Simulation summary

Task: estimate the PET-MAD-S 1.6 (machine-learned potential) result for Ru3Rh (space group P-6m2) (-1.5% biaxial strain in the (0001) plane, other dimensions held) (remark: without LO-TO splitting).
Answer: top zone-centre optical mode 250 cm^-1

Task: estimate the SCAN result for InGaO3 II.
Answer: computed band gap 2.07 eV
As measured, InGaO3 (β-Ga2O3 type, C2/m) has a band gap of 3.3 eV (approximate).

Q: What does GFN1-xTB (tight binding) give for TiO2 (space group P3121)?
A: The volume is 17.0 Å³ per atom.
As measured, TiO2 (P42/mnm) has a volume of 10.40 Å³/atom (diffraction).

Task: estimate the PBEsol result for Cs6AuCuO2 (space group P-6m2) (-1% biaxial strain in the (0001) plane).
Answer: volume 35.4 Å³ per atom

Q: What does rigid-ion Morse (force field) give for Sn3SiO8 (space group C2/m)?
A: The volume is 11.0 Å³ per atom.

Task: estimate the PBE result for NaLiNi2O4 (space group C2/m) (+2% biaxial strain in the (001) plane).
Answer: strain perpendicular to the (001) plane -2.025 %

Q: What does PBE+D3(BJ) give for Bi2TeI (space group R-3m) (-2.4% biaxial strain in the (0001) plane)?
A: The computed band gap is 0.00 eV.

Task: estimate the PBE result for a two-dimensional crystal of ZrTiSnSe6 (+1.2% biaxial strain in its plane).
Answer: computed lowest direct bandgap 0.632 eV

Q: What does GW (G₀W₀@PBE) give for OsGe (space group P213) (-0.8% biaxial strain in the (111) plane)?
A: The computed lowest direct bandgap is 0.707 eV.

Task: estimate the PBEsol result for RuCoNi (space group Cm) (+1.2% biaxial strain in the (100) plane).
Answer: magnetic moment per atom 0.59 μ_B/atom

Task: estimate the PBEsol result for Pb4S3Se (space group R-3m) (-3% biaxial strain in the (0001) plane).
Answer: computed band gap 0.00 eV

Q: What does PBE+U give for Ni3AuO4 (space group P42mc)?
A: The maximum site-projected spin moment is 1.730 μB.

Task: estimate the SevenNet-l3i5 (machine-learned potential) result for CoZnOTe (space group R3m) (-0.5% biaxial strain in the (0001) plane).
Answer: E(ε) − E(0) 0.331 meV per atom and average in-plane stress (tensile positive) -0.655 GPa

Q: What does PBE give for LaScTa2O8 (space group C2)?
A: The mass density is 7.327 g/cm³, the average nearest-neighbour interatomic distance is 1.985 Å, the unit cell dimension a is 7.011 Å, the b is 11.12 Å, the c is 5.066 Å and the conventional unit cell angle β is 129.4 deg.

Q: What does rev-vdW-DF2 give for HfSi4CGe4 (space group R3m) (at 5 GPa)?
A: The N(E) within ~0.2 eV of E_F is 0.503 states/eV per atom.

Task: estimate the PBE result for Pb2SnTi3O9 (space group P4/mmm).
Answer: directionally averaged hole effective mass (harmonic mean) 0.425 m_0

Q: What does r2SCAN give for rock-salt YTe (space group Fm-3m)?
A: The E_form is -1.54 eV atom⁻¹.

Q: What does PBEsol give for Mg3CdZn2O6 (space group Cm) (-1.2% biaxial strain in the (001) plane)?
A: The unit cell dimension a is 17.07 Å, the b is 3.268 Å, the c is 5.320 Å, the mass density is 4.611 g/cm³, the average nearest-neighbour interatomic distance is 1.978 Å and the shortest center-to-vertex distance in the Mg coordination polyhedron is 1.929 Å.

Q: What does TPSS give for rhombohedral BaTiO3?
A: The computed lowest direct bandgap is 2.652 eV.
When BaTiO3 (tetragonal, P4mm) is measured, the smallest direct gap is 3.05 eV (single crystal, 298 K, from k^2 extrapolation, optical absorption edge).

Task: estimate the PBEsol result for Co5Ge2Si3 (space group P4/mmm) (+1.5% biaxial strain in the (001) plane).
Answer: volume 11.1 Å³ per atom

Task: estimate the CHGNet 0.3.0 (machine-learned potential) result for HfGeSi (space group Fdd2) (at 1.5 GPa).
Answer: volume 17.0 Å³ per atom

Q: What does MACE-MPA-0 (machine-learned potential) give for Al8P7As (space group Pmm2) (+2% uniaxial strain along [010])?
A: The volume is 21.1 Å³ per atom.

Q: What does PBE+U give for SnSiO4 (space group F-43m)?
A: The volume is 23.5 Å³ per atom.

Task: estimate the PBE+D3(BJ) result for Sn3PtTe8 (space group C2/m).
Answer: N(E) within ~0.4 eV of E_F 0.483 states/eV per atom